Calculated properties

At the PET-OMat-S (machine-learned potential) level, FeCuAs2O6 [R3, no. 146] shows an atomic volume of 13 Å³ per atom.
At the PET-OMAD-S (machine-learned potential) level, orthorhombic beryllium silicon nitride [Pna2_1, no. 33] shows an atomic volume of 8 Å³ per atom. Experimentally, it has a volume of 8.36 Å³/atom (diffraction).
According to MACE-MPA-0 (machine-learned potential), Mn2Fe3Ni2 [I4mm, no. 107] (-3% biaxial strain in the (110) plane) has an atomic volume of 11 Å³ per atom.
According to r²SCAN+D3(BJ)-ATM, C6H6N4O2 [P-1] (at 6 GPa) (remark: doubtful: the cell isn't fully relaxed) has an atomic volume of 8 Å³ per atom. In experiments on C6H6N4O2 (P-1) at ambient pressure, the volume is 9.31 Å³/atom (153 K, diffraction).
According to r2SCAN meta-GGA, Ba2HfSTe2Se [Immm] (-0.8% biaxial strain in the (010) plane) has an atomic volume of 32 Å³ per atom.
According to DFT (PBEsol), Cr3Au7 [C2/m, no. 12] (remark: not the ground state) has an atomic volume of 16 Å³ per atom.
According to r2SCAN meta-GGA, ordered Cs0.75K0.25O2 [C2, no. 5] has an atomic volume of 21 Å³ per atom.
At the DFT (PBEsol) level, V5RhSi2 [P-4m2] shows an atomic volume of 13 Å³ per atom.
At the AM05 level, KCoO2 [P63/mmc] shows an atomic volume of 11 Å³ per atom. When KCoO2 (P4/nmm) is measured, the volume is 14.36 Å³/atom (diffraction).
According to HSE06+D3(BJ), ordered GaScSe1.5Te1.5 [P2/m, no. 10] has an atomic volume of 25 Å³ per atom.
According to r2SCAN meta-GGA, LaGd5IrSe2 [Amm2, no. 38] has an atomic volume of 26 Å³ per atom.
According to PET-OMAD-S (machine-learned potential), inverse perovskite Sc3InN (at 1.5 GPa) has an atomic volume of 17 Å³ per atom. As measured, Sc3InN (Pm-3m) at ambient pressure has a volume of 17.60 Å³/atom (diffraction).